Simulation summary

With PBEsol, we obtain for the neutral In vacancy (V_In) (site 2 of 3) in ordered In0.5Ga0.5P in Pm (vs. pure elements, 24 atoms/cell) (remark: doubtful) an energy of formation of 3.66 eV.

Calculations on the (010) surface of Te2GeO6 in P21/c (13.8 Å film) with PBEsol yield an electron affinity of 4.22 eV.

With PBEsol, we obtain for the neutral Ca vacancy (V_Ca) in NaCl-type calcium monotelluride (32-site supercell) (remark: doubtful) a total spin magnetic moment of the cell of 0.198 Bohr magnetons and a largest local magnetic moment (spin contribution) of 0.012 Bohr magnetons.

With EAM (force field), we obtain for the (110) surface of B2 CoFe (10.0 Å slab) a surface energy per unit area of 1.76 J/m^2.

With PBEsol, we obtain for a neutral H interstitial defect (H_i) in carborundum in Amm2 (32-atom supercell at +3% equibiaxial strain in (001) of the ordered lattice, silicon-rich environment) an energy of formation of 0.88 eV.

Calculations on the (11-20) surface of TiCu in P-6m2 (6.6 Å slab) with MACE-MPA-0 (machine-learned potential) yield a surface energy per unit area of 1.50 J/m^2.

With r2SCAN+D3(BJ), we obtain for ZrSeS2 in Pm (remark: doubtful) an electron band mass of 0.73 m0.

Calculations on the (11-20) surface of Mg2CdZnO4 in P3m1 (6.6 Å film) with PBEsol yield a surface energy per unit area of 1.06 J/m^2.

Calculations on the (11-20) surface of rhombohedral perovskite lanthanum gallium oxide (8.4 Å slab) with RPBE (remark: doubtful: it includes the strain energy of another functional's geometry) yield a surface energy per unit area of 0.84 J/m^2.

With HSE06@PBE, we obtain for the (11-20) surface of ordered Ga0.5Al0.5P0.5As0.5 in P3m1 (7.9 Å slab) an electron affinity of 3.46 eV.

Calculations on the neutral N vacancy (V_N) in Nb2CN in Imm2 (32-site supercell) with r2SCAN yield a mean outward relaxation of the nearest neighbours around the defect of 0.046 Å and a greatest distance moved by any host atom of 0.050 Å.

With PET-OMat-S (machine-learned potential), we obtain for fluorite CdF2 in Fm-3m a mean atomic volume of 13.8 Å^3/atom. When CdF2 (Fm-3m) is measured, the volume is 13.03 Å³/atom (diffraction).

With PET-OMat-S (machine-learned potential), we obtain for the neutral Sc vacancy (V_Sc) (site 1 of 3) in Sc2AlN3 in P-3m1 (vs. pure elements, 48 atoms/cell) an energy of formation of 8.73 eV.

Calculations on VSnS4 in C2/m with r2SCAN+D3(BJ) yield an average DOS within approximately ±0.2 eV of the Fermi level of 0.306 states/eV per atom, a DOS spin polarization near E_F of 87.36 % and a largest local magnetic moment (spin contribution) of 1.098 Bohr magnetons.

With PBE, we obtain for SrPbZrHfO6 in I-4 (remark: doubtful: it includes the strain energy of another functional's geometry) an energy relative to the composition-weighted average of Sr2ZrHfO6 and Pb2ZrHfO6 in their I4/m forms of -1.413 meV/atom.

Calculations on the (111) surface of fcc elemental ruthenium (6.5 Å slab) with optB88-vdW yield a workfunction of 5.35 eV. When Ru (hcp, P63/mmc) is measured, the work function is 4.8 eV (polycrystal).